First-principles data

| Formula | Symmetry | System | lab value | Theory | Remark | Result |
|---|---|---|---|---|---|---|
| ordered Mg0.5Cd0.5Te | P-4m2, tetragonal | - | - | PBEsol | - | atomic volume 33.8 Å^3/atom |
| BaAs2Bi | C2/m | - | - | r²SCAN | doubtful: the gap is so narrow that the bands may be inverted | hole effective mass (harmonic mean over directions) 0.774 m0 |
| Ca2Mg2AsS2Cl | Imm2, orthorhombic | - | - | r2SCANh | - | calculated smallest valence-to-conduction band gap at the same k-point 2.882 eV |
| CsNO3 | R3m, rhombohedral | - | - | HSE06 | - | calculated bandgap 5.23 eV |
| 1T-NbTe2 | - | - | NbTe2 (monoclinic distorted 1T, C2/m): highest zone-centre phonon 254.1 cm⁻¹ (Raman spectroscopy) | vdW-DF2 | without LO-TO splitting | highest phonon wavenumber at q = 0 (without LO–TO splitting) 223 cm⁻¹ |
| CuAlS2 | C2 | - | - | PBEsol | doubtful | isotropically averaged linear thermal expansion coefficient (TEC) at 300 K 1.138 ×10⁻⁶ K⁻¹ |
| BeZn4Se5 | R3m | - | - | PBEsol | - | lowest optical phonon frequency at Γ (imaginary shown as negative) 39.11 cm⁻¹; one-third of the trace of the high-frequency dielectric tensor 7.098; mean phonon thermal conductivity κph at a temperature of 300 K 14.46 W/m-K; κ_lat ⊥ c at 300 K 15.67 W/m-K; mean κ_lat of the monoisotopic crystal at T = 300 K 15.14 W/m-K; mean long-wavelength refractive index 2.664 |
| TiNb2TaC3 | R3m, rhombohedral | - | - | rev-vdW-DF2 | - | near-Fermi-level density of states (DOS, window half-width ≈ 0.2 eV) 0.508 states/eV per atom |
| Sc4PAsBiSb | P2/m, monoclinic | - | - | r2SCAN+SOC | doubtful: it includes the strain energy of another functional's geometry | E_f -1.30 eV/atom |
| SrHfV2O8 | P-3m1 | - | - | r2SCAN0 | - | calculated bandgap 5.91 eV |
| HfTi5N6 | P-6m2 | - | - | PBEsol | - | elastic stiffness c33 634.3 GPa; elastic stiffness c44 93.98 GPa; ν (Hill average) 0.274; polycrystalline longitudinal elastic wave velocity vl 8.283 km s⁻¹; vt (polycrystal) 4.621 km s⁻¹; Debye temperature (elastic) 719.2 K |
| HfRePtSe6 | P3m1, trigonal | on the lattice of HfZrPtSe6 | - | LDA | - | near-Fermi-level density of states (DOS, window half-width ≈ 0.2 eV) 0.472 states/eV per atom; spin polarisation in the vicinity of the Fermi level 23.68 %; maximum atom-resolved spin moment 0.586 μB |
| Lu3FeSb | Pm-3m, cubic | - | - | PBEsol | - | atomic volume 23.9 Å^3/atom |
| ordered Sr0.5Ca0.5N2 | C2, monoclinic | +2% uniaxial strain along [010] | - | WC | - | near-Fermi-level density of states (DOS, window half-width ≈ 0.2 eV) 0.446 states/eV per atom; strain energy Es 0.910 meV per atom; stress along the uniaxial loading direction (positive for tension) 1.034 GPa |
| AgMg3Zn2 | Amm2, orthorhombic | - | - | PBEsol | - | near-Fermi-level density of states (DOS, window half-width ≈ 0.2 eV) 0.251 states/eV per atom |
| Ga2AlNP2 | I-4m2, tetragonal | +1.5% uniaxial strain along [001] | - | revPBE0 | - | calculated smallest valence-to-conduction band gap at the same k-point 2.126 eV |
| Ta2WSiC4 | P3m1, trigonal | +0.8% biaxial strain in the (0001) plane | - | HSEsol | - | atomic volume 12.7 Å^3/atom |
| ordered In0.75Ga0.25Se0.25S0.75 | Pm, monoclinic | - | - | PBEsol | doubtful: it relaxed to a cell whose proportions differ from the given one's by over 8% | bulk modulus B0 34 GPa |
| CsCl3 | R-3m, rhombohedral | on the lattice of CsBr3 | - | r²SCAN | - | average distance from each atom to its closest neighbor 2.681 Å; mean first-shell distance ⟨R⟩ for the Cl site 2.319 Å |
| CdSiAsN | I212121, orthorhombic | - | - | PBEsol | - | atomic volume 17.2 Å^3/atom |
| K2Pt3Se4 | Fmmm, orthorhombic | - | - | r²SCAN | - | conduction-band effective mass 0.57 m0 |
| ordered Mg0.4Hg0.2Zn0.4Te | R3m, rhombohedral | - | - | PBEsol | without LO-TO splitting | highest phonon wavenumber at q = 0 (without LO–TO splitting) 281 cm⁻¹ |
| Mg5ZnS2Se2Te2 | P1, triclinic | - | - | r2SCAN+D4+SOC | - | calculated bandgap 2.28 eV |
| Ba2SrMn2O8 | R-3m, rhombohedral | -0.75% biaxial strain in the (0001) plane | - | HSE06 | - | maximum atom-resolved spin moment 1.619 μB; strain energy Es 0.702 meV per atom; average in-plane stress (tensile positive) -1.001 GPa |